Calculated properties

monoclinic yttrium oxytungstate [C2/m] | DFT-PBEsol | volume: 12.9 Å³/atom; vs measured: Y2WO6 (P212121): volume = 12.98 Å³/atom (diffraction)
trigonal Ga$_3$InP$_2$As$_2$ [P3m1] | r2SCAN+D3(BJ) | volume: 22.7 Å³/atom
rhombohedral Al$_4$Ir$_2$Mn [R$\bar{3}$m] | SOGGA | volume: 14.6 Å³/atom
orthorhombic BiCd$_2$PS$_6$ [Cmc2$_1$] | DFT-PBEsol | volume: 23.5 Å³/atom
monoclinic ZnMgSr$_4$Sb$_4$ [Cm] | DFT-PBEsol | volume: 32.1 Å³/atom
PF3 [Ama2] | r2SCAN+D3(BJ) (remark: doubtful: two programs disagree under rev-vdW-DF2) | volume: 16.3 Å³/atom
rhombohedral SnCdPb$_3$Te$_5$ [R$\bar{3}$m], R3m ordering, 14% unlike pairs | PET-MAD-S 1.6 (machine-learned potential) | volume: 33.2 Å³/atom
tetragonal PdCoSi$_4$ [P4/mmm] | DFT-PBEsol | volume: 14.0 Å³/atom
hexagonal PtCo$_7$ [P$\bar{6}$m2] | DFT-PBEsol | volume: 11.0 Å³/atom
MgGa2Te4 [Fmm2] | DFT-r2SCAN | volume: 32.3 Å³/atom
GeS2 [Ibam] | DFT-PBEsol | volume: 27.5 Å³/atom; vs measured: GeS2 (I-42d): volume = 22.88 Å³/atom (diffraction)
tetragonal Bi$_2$AlSr [P4/mmm] | r2SCAN+SOC | volume: 29.9 Å³/atom
Ti2PdNi3Al2 [P3m1], +1% uniaxial strain along [1-100] | EAM (force field) | volume: 15.6 Å³/atom
tetragonal Sn$_5$GaMg$_4$ [P4/mmm] | r2SCAN+rVV10 | volume: 23.1 Å³/atom
trigonal Sn$_3$Cu$_3$Pd$_4$Ni$_2$ [P3m1], 4 GPa | DFT-PBEsol | volume: 14.2 Å³/atom
monoclinic niobium diarsenide [C2/m], initial symmetry C2/m | PET-OMat-S (machine-learned potential) | volume: 18.6 Å³/atom; vs measured: volume = 18.01 Å³/atom (295 K, diffraction)
hexagonal yttrium disilicide | SOGGA | volume: 18.4 Å³/atom; vs measured: volume = 17.53 Å³/atom (diffraction)
tetragonal SnNiAu$_2$ [P4/mmm] | DFT (LDA) | volume: 15.9 Å³/atom
AgSnBi [I4mm] | rVV10 | volume: 26.5 Å³/atom
cubic BaTiO3 [Pm-3m], at 4 GPa | DFT (LDA) | volume: 12.0 Å³/atom; vs measured: BaTiO3 (Pm-3m) at ambient pressure: volume = 13.14 Å³/atom (298 K, diffraction)
monoclinic molybdenum sesquisulfide [P2$_1$/m], under biaxial strain of +2.25% in the (001) plane | PET-MAD-S 1.6 (machine-learned potential) | volume: 17.1 Å³/atom; vs measured: unstrained Mo2S3 (P21/m): volume = 16.48 Å³/atom (diffraction)
cytosine monohydrate (C$_4$H$_7$N$_3$O$_2$) [P2$_1$/c] | r2SCAN+D3(BJ) | volume: 8.8 Å³/atom; vs measured: volume = 8.76 Å³/atom (90 K, diffraction)
cubic In$_4$Pt$_4$Co$_4$Zr$_3$Hf [P$\bar{4}$3m] | MACE-MPA-0 (machine-learned potential) | volume: 17.0 Å³/atom
trigonal Cr$_3$Ta$_2$C$_2$N$_3$ [P3m1] | DFT-r2SCAN | volume: 9.4 Å³/atom
tetragonal Ga$_2$TeS [P4/mmm], 2 GPa | DFT-r2SCAN | volume: 21.1 Å³/atom
LiBaAgHfS4 [P-42c] | DFT-PBEsol | volume: 23.4 Å³/atom
tetragonal Sn$_4$Au [I4$_1$/a] | MACE-MPA-0 (machine-learned potential) | volume: 26.6 Å³/atom; vs measured: Sn4Au (Aea2): volume = 24.84 Å³/atom (diffraction)
monoclinic CuFeSr$_2$O$_4$ [C2/m], 4.5 GPa | DFT-r2SCAN | volume: 14.1 Å³/atom
trigonal AgIr$_2$Mg$_6$ [P$\bar{3}$m1] | DFT-HSE06 | volume: 17.0 Å³/atom
tetragonal Sr$_2$Ba$_2$Se$_3$Te [I4/mmm], 4 GPa | DFT-HSE06 | volume: 32.7 Å³/atom
rhombohedral cadmium hafnate [R$\bar{3}$] | DFT-r2SCAN | volume: 13.1 Å³/atom
tetragonal PdCaBN [P4/nmm] | SevenNet-l3i5 (machine-learned potential) | volume: 13.8 Å³/atom